Computed values

compound, space group, case, functional, average volume per atom [A^3/atom], measured
tetragonal WTaO4, I-4m2, "at 12 GPa, starting from the I-4m2 structure", DFT (PBE), 10.7, -
tetragonal NaYZn6P5, I4mm, -, SevenNet-0 (machine-learned potential), 19.2, -
LiAuO, Cmme, -, revPBE, 15.6, -
trigonal Ga5AlSb6, P3m1, at 6 gigapascals, DFT (PBE), 27.1, -
tetragonal Pb2ZrTiO6, P4mm, (110) plane strained biaxially by -1.2%, PET-MAD-S 1.6 (machine-learned potential), 13.4, -
ScTa, P-3m1, -, r2SCAN meta-GGA, 20.6, -
ThCr2Si2-type BaCo2As2, -, -, PET-OMat-S (machine-learned potential), 20.0, -
trigonal InGa2BP4, P3m1, -, MACE-MPA-0 (machine-learned potential), 20.0, -
rhombohedral Hf3Zr2C2N3, R3m, (0001) plane strained biaxially by -1.6%, PET-OMAD-S (machine-learned potential), 11.7, -
monoclinic W3ReO12, Cm, at 5 gigapascals, DFT (PBEsol), 13.4, -
LiLaTiO4, P4/nmm, -0.75% biaxial strain in the (001) plane, DFT (PBE), 12.5, unstrained LiLaTiO4 (P4/nmm): volume 12.28 Å³/atom (diffraction)
tetragonal PbSnS2, P4/mmm, -, PET-OMat-S (machine-learned potential), 26.1, -
hexagonal Mo5Si3, P6_3/mcm, uniaxial strain ∥ [0001]: -3%, MACE-MPA-0 (machine-learned potential), 14.3, unstrained Mo5Si3 (I4/mcm): volume 14.17 Å³/atom (diffraction)
tetragonal WCu, P4/mmm, (001) plane strained biaxially by -1%, PET-OMAD-S (machine-learned potential), 13.5, -
orthorhombic HfTaSi, Amm2, uniaxial strain ∥ [010]: -3%, DFT (PBE), 17.4, -
cubic Ba2ZrTiO6, Fm-3m, -, rigid-ion Morse (force field), 13.7, -